Computed values

## monoclinic ZnSiO₃ (C2/m), +3% uniaxial strain along [010]
r2SCAN meta-GGA results
volume: 10 Å3/atom
experiment: unstrained ZnSiO3 (C2/c): volume 11.05 Å³/atom (diffraction)

## orthorhombic NbHfO₄ (Pmmn)
r2SCAN+rVV10 results
volume: 11 Å3/atom

## sinoite (Si₂N₂O), -0.5% biaxial strain in the (001) plane
PET-OMat-S (machine-learned potential) results
volume: 12 Å3/atom
experiment: unstrained Si2N2O (Cmc21): volume 11.82 Å³/atom (diffraction)

## hexagonal WSSe (P-6m2)
r2SCAN+D3(BJ) results
volume: 19 Å3/atom

## hexagonal VBiC₂ (P6₃mc), +2.4% biaxial strain in the (0001) plane
PBE+D3(BJ) results
volume: 17 Å3/atom

## trigonal Ta₃Hf₃C₄ (P-3m1), at 5 GPa
PET-OMat-S (machine-learned potential) results
volume: 14 Å3/atom

## hexagonal Ru₂B₃ (P6₃/mmc)
MACE-MPA-0 (machine-learned potential) results
volume: 9 Å3/atom
experiment: volume 9.36 Å³/atom (diffraction)

## trigonal PtSn₃Se₈ (P-3m1)
rev-vdW-DF2 results
volume: 25 Å3/atom

## NaGe3P3 (Pmc21), -2% biaxial strain in the (001) plane
DFT (PBE) results
volume: 23 Å3/atom
experiment: unstrained NaGe3P3 (Pmc21): volume 22.51 Å³/atom (93 K, diffraction)

## SnSi2 (Cm)
PET-MAD-S 1.6 (machine-learned potential) results
volume: 25 Å3/atom

## rhombohedral Sb₂Ga₃N₃As₂ (R3m)
rev-vdW-DF2 results
volume: 17 Å3/atom

## B2 WMo (Pm-3m), -4.5% uniaxial strain along [111]
PET-OMAD-S (machine-learned potential) results
volume: 15 Å3/atom

## rhombohedral NiPtTe₂ (R3m), +0.8% biaxial strain in the (0001) plane
DFT (PBEsol) results
volume: 21 Å3/atom

## CdTeMoO6 (P-421m), -3% biaxial strain in the (001) plane
rev-vdW-DF2 results
volume: 14 Å3/atom
experiment: unstrained CdTeMoO6 (P-421m): volume 14.05 Å³/atom (diffraction)

## Pb2SbTaO6 (P4/mmm)
MACE-MPA-0 (machine-learned potential) results
volume: 15 Å3/atom

## Ge2SeTe (Cm), Cm order with 50% unlike pairs
r2SCAN meta-GGA results
volume: 26 Å3/atom

## orthorhombic Cd₁₀LaBa (Pmmm)
PET-MAD-S 1.6 (machine-learned potential) results
volume: 26 Å3/atom

## orthorhombic ordered NbAs₀.₂₅P₀.₇₅ (Pmm2), -2% biaxial strain in the (001) plane
DFT (PBEsol) results
volume: 16 Å3/atom

## monoclinic LiBO₂ (P2₁/c), -1% biaxial strain in the (001) plane
DFT (PBEsol) results
volume: 9 Å3/atom
experiment: unstrained LiBO2 (P21/c): volume 9.26 Å³/atom (diffraction)

## rhombohedral AuCo₃Si₆ (R-3m)
DFT (PBE) results
volume: 14 Å3/atom

## CsInOS (Pmm2), at 1.5 GPa
DFT (PBE) results
volume: 27 Å3/atom

## orthorhombic PVO₄ (Cmcm)
PET-OMat-S (machine-learned potential) results
volume: 11 Å3/atom
experiment: volume 10.65 Å³/atom (diffraction)

## rhombohedral LiAsF₆ (R-3), -1% uniaxial strain along [11-20]
PET-OMAD-S (machine-learned potential) results
volume: 12 Å3/atom

## rhombohedral LuKS₂ (R-3m), at 2 GPa
r2SCAN meta-GGA results
volume: 24 Å3/atom
experiment: LuKS2 (R-3m) at ambient pressure: volume 24.61 Å³/atom (301 K, diffraction)

## tetragonal AlNi₂Se₂ (I4/mmm)
DFT (PBE) results
volume: 18 Å3/atom

## tetragonal ordered CsCl₀.₅Br₀.₅ (P4mm)
DFT (PBE) results
volume: 40 Å3/atom

## CsCl-type YTl (Pm-3m)
PET-OMAD-S (machine-learned potential) results
volume: 26 Å3/atom
experiment: volume 26.39 Å³/atom (diffraction)

## hexagonal MnCsI₃ (P6₃/mmc)
PW91+U results
volume: 43 Å3/atom
experiment: volume 40.42 Å³/atom (diffraction)

## trirutile Ta₂MgO₆, at 8 GPa
DFT (PBEsol) results
volume: 11 Å3/atom
experiment: Ta2MgO6 (P42/mnm) at ambient pressure: volume 11.38 Å³/atom (diffraction)

## monoclinic Al₂YScN₄ (Pm)
PW91 results
volume: 14 Å3/atom

## ScYO3 (P3m1), at 10 GPa
SevenNet-0 (machine-learned potential) results
volume: 12 Å3/atom

## monoclinic GaK₃Se₃ (P2₁/c), -4.5% biaxial strain in the (010) plane
DFT (PBE) results
volume: 32 Å3/atom